DFT results

In experiments on BeH2O2 (P212121), the volume is 7.38 Å³/atom (diffraction). We ran r²SCAN on beta-BeH2O2 and found that its volume is 7.3 Å³ per atom.
When Cl3Mo (No. 221) is calculated with r2SCAN+U+rVV10, the net magnetic moment is 0.00 μB per atom.